Crystal, Space group, Method, Result, observed
Ta3W2Ru, "Cmm2, no. 35", DFT (r2SCAN), density 17.00 g/cm³; mean distance to the nearest neighbour 2.693 Å; lattice constant a 3.212 Å; lattice constant b 4.623 Å; lattice constant c 13.31 Å; mean distance from the Ru site to its 8 nearest neighbours 2.738 Å, -
Ti2SnS5Se, "P3m1, no. 156", r²SCAN+SOC, computed band gap 0.0 eV, -
fluorite-type CrO2, Fm-3m, DFT (LDA), volume 8 Å³/atom, CrO2 (P42/mnm): volume = 9.50 Å³/atom (diffraction)
Mg2ZrO4, "C2/m, no. 12", DFT (r2SCAN), mean distance from O to its 4 nearest neighbours 2.077 Å, -